LDA predicts that a two-dimensional (2D) nanosheet of OSn (uniaxial strain εyy = +1.5%, y in-plane and ⊥ shortest lattice vector) has an ionization potential (IP) of 5.6 eV.
PET-OMAD-S (machine-learned potential) predicts that Co₂InSb (#12) (-3% isotropic strain within the (100) plane) has a strain energy per atom of 21.65 meV/atom and an avg. in-plane stress (+ = tension) of -7.182 GPa.
PBE0 predicts that hübnerite (MnO₄W) (NSP calculation) has a calculated bandgap of 0.0 eV.
Experiment gives Cl2Pb (Pnma) a band gap of 4.86 eV (probably a direct gap, at an unstated temperature, from optical spectra, on microcrystals embedded in NaCl). PBE0@PBE predicts that cotunnite (Cl₂Pb) (#62) has a calculated bandgap of 5.5 eV.